FeAl2O4 spinel by DFT-LDA -> volume 9.3 Å³/atom; vs observed: volume = 9.69 Å³/atom (diffraction)
Heusler Co2MnSi (space group Fm-3m) by PBE0 -> volume 10.9 Å³/atom; vs observed: volume = 11.09 Å³/atom (diffraction)